First-principles data

Na4Ag4SeSTe2 (I4mm) by PBEsol -> volume per atom 22.5 Å³ per atom
CO2 (Fd-3m) by LDA -> volume per atom 10.3 Å³ per atom; vs observed: CO2 (Pa-3): volume = 14.82 Å³/atom (150 K, diffraction)
Sc3Y2GaN6 (No. 146) by PET-OMAD-S (machine-learned potential) -> volume per atom 14.0 Å³ per atom
GeSn2N4 (P21/m) by LDA -> volume per atom 14.8 Å³ per atom
InSc5N6 (No. 8) by WC -> volume per atom 13.5 Å³ per atom
GaAlAsSb (No. 156), uniaxial strain ε = +1.2% along [1-100] by PBE+D3 -> volume per atom 26.8 Å³ per atom
Sn2SSe3 (P-3m1), +1% biaxial strain in the (0001) plane by PET-OMat-S+D3(BJ) (machine-learned potential) -> volume per atom 25.0 Å³ per atom
ordered Sn0.125Si0.375Ge0.5 (No. 8) by PET-MAD-S 1.6 (machine-learned potential) -> volume per atom 23.1 Å³ per atom
YScO3 (No. 221) by PBE+U -> volume per atom 12.9 Å³ per atom
Pt3Pd (No. 65) by PBEsol -> volume per atom 14.9 Å³ per atom
TiFe3O6 (No. 146) by PBE -> volume per atom 10.4 Å³ per atom
PtAu (No. 221) by PBE -> volume per atom 16.7 Å³ per atom
Sm3GeNiS7 (No. 173) by PBE -> volume per atom 21.3 Å³ per atom
In2TeN (Imma) by r2SCAN -> volume per atom 28.6 Å³ per atom
InGa2Al2Sb5 (No. 8), +2.4% isotropic strain within the (010) plane by PET-OMAD-S (machine-learned potential) -> volume per atom 30.9 Å³ per atom
ordered Si3.5Ge1.5C2 (No. 44), -3% isotropic strain within the (001) plane by MACE-MPA-0 (machine-learned potential) (remark: doubtful: it relaxed to a cell whose proportions differ from the given one's by over 8%) -> volume per atom 13.8 Å³ per atom
gamma-Nb4N3 (I4/mmm), -1.5% biaxial strain in the (110) plane by PET-OMat-S (machine-learned potential) -> volume per atom 12.0 Å³ per atom
Pb2SnTiO6 (Pm) by MACE-MPA-0 (machine-learned potential) -> volume per atom 13.7 Å³ per atom
AlN (Fm-3m) by r2SCAN+SOC -> volume per atom 8.2 Å³ per atom; vs observed: AlN (P63mc): volume = 10.43 Å³/atom (diffraction)
Ti4WC5 (R-3m) by GFN1-xTB (tight binding) -> volume per atom 9.5 Å³ per atom
ScHfCo2 (No. 123), P4/mmm ordering, 33% unlike pairs by PBE -> volume per atom 15.7 Å³ per atom
HfSSe (No. 156), +3% isotropic strain within the (0001) plane by PBE+D3(BJ) -> volume per atom 23.9 Å³ per atom
NbWMo2Se8 (No. 25), -0.8% isotropic strain within the (010) plane by PBE+D3(BJ) -> volume per atom 19.8 Å³ per atom
CuAu-ordered InGaP2 (P-4m2) by PBEsol -> volume per atom 22.9 Å³ per atom